{"compound": "monoclinic ordered Ge0.25Si0.75", "space_group": "Pm", "method": "PW91", "calculated band gap [eV]": 0.5}
{"compound": "hexagonal Ge1 Pd6 Si2", "space_group": "P-6", "system": "at 3 GPa", "method": "DFT-PBE", "calculated band gap [eV]": 0.0}
{"compound": "Ba3HfSn2O9", "space_group": "Cmmm", "method": "revPBE", "calculated band gap [eV]": 1.9}
{"compound": "hexagonal As1 Ba2 Cl2 Cs1", "space_group": "P-6m2", "system": "+0.75% uniaxial strain along [11-20]", "method": "HSE06@PBE", "calculated band gap [eV]": 1.7}
{"compound": "Ag2CuIn", "space_group": "I-4m2", "system": "on the lattice of Ag2CuAl", "method": "DFT-PBEsol", "calculated band gap [eV]": 0.0}
{"compound": "2H-WSSe", "method": "GW (G0W0 from PBE)", "remark": "doubtful", "calculated band gap [eV]": 1.1, "observed": "WSSe (P3m1): optical gap = 1.89 eV (film, 1 layer, 4 K, reflectance contrast and photoluminescence)"}
{"compound": "rhombohedral calcium cyanamide", "space_group": "R-3m", "method": "GW (G0W0 from PBE)", "calculated band gap [eV]": 5.4}
{"compound": "periclase (magnesium oxide)", "system": "+3% uniaxial strain along [111], other dimensions held", "method": "WC", "calculated band gap [eV]": 4.3, "observed": "unstrained MgO (rock-salt, Fm-3m): band gap = 7.8 eV (approximate)"}
{"compound": "orthorhombic O6 Si2 Zr1", "space_group": "C222", "system": "+4.5% biaxial strain in the (010) plane", "method": "DFT-PBEsol", "calculated band gap [eV]": 4.6}
{"compound": "tetragonal Mn1 V1 Zn6", "space_group": "P4/mmm", "system": "-2.4% biaxial strain in the (001) plane", "method": "AM05", "remark": "doubtful", "calculated band gap [eV]": 0.0}
{"compound": "S1 Se1 Sn1", "system": "sheet, +0.75% biaxial strain in its plane", "method": "HSE06@PBE", "calculated band gap [eV]": 1.6}
{"compound": "tetragonal Fe1 Pd6 Pt1", "space_group": "P4/mmm", "system": "on the lattice of FePtNi6", "method": "DFT-PBEsol", "calculated band gap [eV]": 0.0}
{"compound": "monoclinic ordered Hf0.5Ti0.5Mo", "space_group": "P2/m", "system": "at 1.5 GPa", "method": "DFT-PBE", "calculated band gap [eV]": 0.0}
{"compound": "orthorhombic Ba2 O6 Sc1 Ta1", "space_group": "Pmm2", "system": "+1.5% uniaxial strain along [100]", "method": "DFT-PBE", "calculated band gap [eV]": 1.2, "observed": "unstrained Ba2 O6 Sc1 Ta1 (Fm-3m): band gap = 4.66 eV (powder, diffuse reflectance)"}
{"compound": "V6PtPd", "space_group": "Pm-3", "system": "+1.5% biaxial strain in the (001) plane", "method": "DFT-PBEsol", "calculated band gap [eV]": 0.0}
{"compound": "cubic Ag1 Au1 Cl6 Cs2", "space_group": "Fm-3m", "method": "LAK", "calculated band gap [eV]": 0.0}
{"compound": "tetragonal Lu2 Mg1 S4", "space_group": "I-42d", "method": "PW91", "calculated band gap [eV]": 2.4}
{"compound": "Ca2SbNbTe6", "space_group": "P-3m1", "method": "vdW-DF-cx", "calculated band gap [eV]": 0.0}
{"compound": "Zn4Te3S", "space_group": "P1", "method": "DFT-HSE06", "calculated band gap [eV]": 1.6}
{"compound": "orthorhombic ordered W0.375Mo0.625", "space_group": "Cmm2", "method": "TPSS", "calculated band gap [eV]": 0.0}
{"compound": "cubic ordered Sc0.75Al0.25N", "space_group": "P-43m", "system": "+1.5% uniaxial strain along [110]", "method": "GLLB-SC", "calculated band gap [eV]": 4.6}
{"compound": "hexagonal ordered GaSe0.5S0.5", "space_group": "P-6m2", "system": "-2% uniaxial strain along [1-100]", "method": "optB88-vdW", "calculated band gap [eV]": 1.2}
{"compound": "cubic Hf1 Pt1 Si1", "space_group": "F-43m", "system": "on the lattice of TiPtSi", "method": "PBEsol0", "calculated band gap [eV]": 2.9}
{"compound": "antifluorite magnesium plumbide", "system": "+2% uniaxial strain along [110], other dimensions held", "method": "r2SCAN+D3(BJ)", "calculated band gap [eV]": 0.0}
{"compound": "w-boron nitride", "system": "-1% uniaxial strain along [0001]", "method": "GW (G0W0 from LDA)", "calculated band gap [eV]": 7.1, "observed": "unstrained BN (hexagonal, P63/mmc): band gap = 5.97 eV (bulk)"}
{"compound": "orthorhombic As1 Cu1 K2", "space_group": "Cmcm", "system": "at 3 GPa", "method": "PBEsol0", "calculated band gap [eV]": 2.6}
{"compound": "rhombohedral C3 Pb2 Si3 Sn2", "space_group": "R3m", "method": "LAK", "calculated band gap [eV]": 0.0}
{"compound": "tetragonal Ag1 Hf1 Ti1", "space_group": "I4mm", "system": "-1% biaxial strain in the (100) plane", "method": "DFT (LDA)", "calculated band gap [eV]": 0.0}
{"compound": "Cd4Bi6ICl", "space_group": "C2", "method": "vdW-DF-cx", "calculated band gap [eV]": 0.3}
{"compound": "S1 Se1 Ti1", "system": "sheet, on the lattice of ZrSSe", "method": "DFT-HSE06", "calculated band gap [eV]": 1.0}
{"compound": "FeSb2O4", "space_group": "P42/mbc", "method": "DFT-PBE", "calculated band gap [eV]": 0.0}
{"compound": "hexagonal Mn3 Sn1", "space_group": "P63/mmc", "system": "-0.5% biaxial strain in the (0001) plane", "method": "DFT-PBE", "calculated band gap [eV]": 0.0}